When Mo₃HfSe₂Te₆ (P3m1) is calculated with rVV10 (remark: without LO-TO splitting), the top zone-centre optical mode is 284 1/cm. We ran r²SCAN on ZnAuCsSe₂ (Cmme) (+3.38% shear strain between [001] and [100]) and found that its lowest zone-centre optic mode frequency (negative when imaginary) is 40.83 1/cm, its mean electronic dielectric constant ε_∞ is 5.325 and its static refractive index n(0) averaged over directions is 2.308. When ZnY₂BaSe₅ (I4/mcm) is calculated with r²SCAN, the electron band mass is 0.43 m0. When LaYSe4 (C2/m) is calculated with GGA-PBEsol, the Θ_D (elastic) is 190.7 K. We ran r²SCAN on In2Ga2AlSb5 (I-4m2) and found that its v_t (polycrystal) is 2.305 km/s and its Θ_D (elastic) is 241.7 K. We ran GGA-PBEsol on NbSnAsO₆ (P312) and found that its electron band mass is 0.92 m0. When CsPN₂ (Fd3̄m) is calculated with GAM, the theoretical E_g (direct) is 2.234 eV. When InCuSn₂ (P4/mmm) is calculated with LDA, the theoretical band gap is 0.00 eV. We ran HSE on MgHg2Te3 (Imm2) and found that its theoretical band gap is 0.94 eV. When AlGa₃P₄ (I4̄2m) is calculated with r2SCAN+D4, the mean electronic dielectric constant ε_∞ is 8.775 and the static refractive index n(0) averaged over directions is 2.962. We ran r²SCAN on Hf2Ti2AsSb (I4mm) and found that its density of states within about 0.4 eV of the Fermi energy is 0.567 states/eV per atom and its maximum zone-centre vibrational frequency of the computational cell is 334.9 1/cm. We ran r2SCAN+rVV10 on PtCu (Pmma) and found that its density of states within about 0.2 eV of the Fermi energy is 0.812 states/eV per atom and its ⟨v_F⟩ is 3.512 10⁵ m/s. When Al₂In₄As₃Sb₃ (P3m1) is calculated with r²SCAN, the average volume per atom is 29.9 Å^3/atom. When PbSn4SeTe4 (I4mm) (+3% biaxial strain in the (100) plane) is calculated with r2SCANh, the theoretical E_g (direct) is 0.675 eV. When CdZnCsBO₃Cl₂ (R3) is calculated with LDA+U, the directionally averaged hole effective mass (harmonic mean) is 2.440 m0. When Zn₂BeSTe₂ (P6₃mc) (+3% biaxial strain in the (11-20) plane, other dimensions held) is calculated with GGA-PBEsol, the lowest zone-centre optic mode frequency (negative when imaginary) is 29.90 1/cm. We ran GGA-PBEsol on AlNbZrC (P3̄m1) and found that its bulk modulus B_0 is 154 GPa. When Zn₂CdMgBa₂Se₆ (C2/m) (-1.6% biaxial strain in the (010) plane) is calculated with PET-MAD-S 1.6 (machine-learned potential), the average volume per atom is 25.2 Å^3/atom. We ran vdW-DF3-opt1 on PtRhAs (F4̄3m) and found that its density of states within about 0.2 eV of the Fermi energy is 0.800 states/eV per atom, its ⟨v_F⟩ is 2.984 10⁵ m/s, its elastic stiffness constant C11 is 186.1 GPa, its elastic stiffness constant C12 is 200.0 GPa and its elastic stiffness constant C44 is 49.09 GPa. When Mg2Zn2S3Se (P3m1) (on the lattice of Cd2Zn2S3Se) is calculated with GGA-PBEsol, the theoretical E_g (direct) is 1.812 eV. We ran r²SCAN on SrCa2Au (P4mm) and found that its formation energy from the elements is -0.41 eV atom⁻¹. We ran HISS on SiGe₉ (I4̄m2) and found that its theoretical E_g (direct) is 1.171 eV and its directionally averaged hole effective mass (harmonic mean) is 0.117 m0. When AgLaSrS₃ (C2/m) is calculated with r²SCAN, the maximum zone-centre vibrational frequency of the computational cell is 295.1 1/cm. When Mg₂Ge₃O₈ (C2/m) is calculated with SevenNet-l3i5 (machine-learned potential), the formation energy from the elements is -2.00 eV atom⁻¹. When CdB₂SiO₆ (R3̄) (on the lattice of CdB2GeO6) is calculated with r²SCAN, the lowest zone-centre optic mode frequency (negative when imaginary) is 124.6 1/cm, the mean electronic dielectric constant ε_∞ is 3.289, the static refractive index n(0) averaged over directions is 1.814 and the refractive index difference n_e − n_o is -0.093. We ran SG4 on Sr3AsBr3 (Pm-3m) and found that its static k value is 10.7. We ran GGA-PBEsol on Ag₃SbSe₃ (R3c) and found that its formation energy from the elements is -0.09 eV atom⁻¹. When Al₅In (Pmmm) is calculated with PET-OMat-S (machine-learned potential) (remark: doubtful: it relaxed to a cell whose proportions differ from the given one's by over 8%; without LO-TO splitting), the top zone-centre optical mode is 305 1/cm. We ran HISS on MoTa₂N₃ (R32) (+1% uniaxial strain along [0001]) and found that its density of states within about 0.2 eV of the Fermi energy is 0.308 states/eV per atom, its E(ε) − E(0) is 2.641 meV per atom and its axial stress under uniaxial loading (tensile positive) is 7.914 GPa. When Ca₂O₂Br₂Cl (Cm) is calculated with LDA, the average volume per atom is 21.0 Å^3/atom. We ran GGA-PBEsol on ZnAuCsTe₂ (Cmme) (remark: without LO-TO splitting) and found that its top zone-centre optical mode is 194 1/cm. When CuKC₂ (C2/m) is calculated with r²SCAN, the average volume per atom is 22.3 Å^3/atom. In the lab, CuKC2 (P42/mmc) shows a volume of 22.92 Å³/atom (diffraction).